formula	symmetry	case	theory	remark	result	measured
monoclinic Ta2V3CN4	Cm	in the Ta2Nb3CN4 lattice	PBE+rVV10L	-	calculated Eg 0.00 eV	-
NbS2	-	sheet	r2SCAN	-	WF 6.20 eV	-
hexagonal BaSrAu10 intermetallic	P6/mmm	-	revTPSS	-	density of states within about 0.4 eV of the Fermi energy 0.372 states/eV per atom	-
tetragonal Rb2FBr	P4/mbm	-	PBE	-	cell volume per atom 32.4 A^3/atom	-
cubic BaFeO3	Pm-3m	-	PBE	-	net magnetic moment μ 0.70 Bohr magnetons per atom	saturation moment per atom 0.7 μB (cubic perovskite, powder, in a saturating field, magnetisation)
PdTe2	-	sheet	PBEsol	-	electron affinity 3.89 eV	-
tetragonal zirconium indium nitride (Zr2InN2)	I4/mmm	at 2 GPa	r2SCAN	-	density of states within about 0.2 eV of the Fermi energy 0.449 states/eV per atom	-
rhombohedral aluminum gallium oxide (AlGa3O6)	R3	+2% equibiaxial strain in (0001)	GFN1-xTB (tight binding)	-	E_strain 7.455 meV/atom; average in-plane stress (tensile positive) 5.644 GPa	-
trigonal SnSi3O8	P3	-3% equibiaxial strain in (0001)	PBEsol	-	lattice strain perpendicular to the (0001) planes 0.934 %	-
hexagonal LiPt2Sn intermetallic	P6_3/mmc	+1.5% equibiaxial strain in (0001), other strain components zero	SCAN	doubtful	density of states within about 0.2 eV of the Fermi energy 0.382 states/eV per atom	-
trigonal GePb7C7Sn	P3m1	-	r2SCAN	doubtful: it includes the strain energy of another functional's geometry	formation energy 1.24 eV/atom	-
hexagonal tungsten molybdenum telluride (WMoTe4)	P-6m2	-1.5% equibiaxial strain in (0001), other strain components zero	rev-vdW-DF2	-	E_strain 5.913 meV/atom; average in-plane stress (tensile positive) -2.510 GPa	-
rhombohedral C	R-3	-	RPBE	-	total energy with respect to the diamond structure 818.2 meV/atom	-
monoclinic SnSi3Ge4	Cm	-1.5% equibiaxial strain in (100)	PBEsol	-	cell volume per atom 22.4 A^3/atom	-
NiAs-type CrTe	-	-2.4% equibiaxial strain in (11-20)	PBE	-	density of states within about 0.2 eV of the Fermi energy 0.687 states/eV per atom; near-EF spin polarization 37.87 %; largest on-site spin moment 3.064 μ_B	unstrained CrTe (NiAs type, P63/mmc): ordered moment 2.45 μB (for Cr)
trigonal GeSi5	P3m1	+1% strain applied along the [0001] axis	PET-OMAD-S (machine-learned potential)	-	cell volume per atom 20.5 A^3/atom	-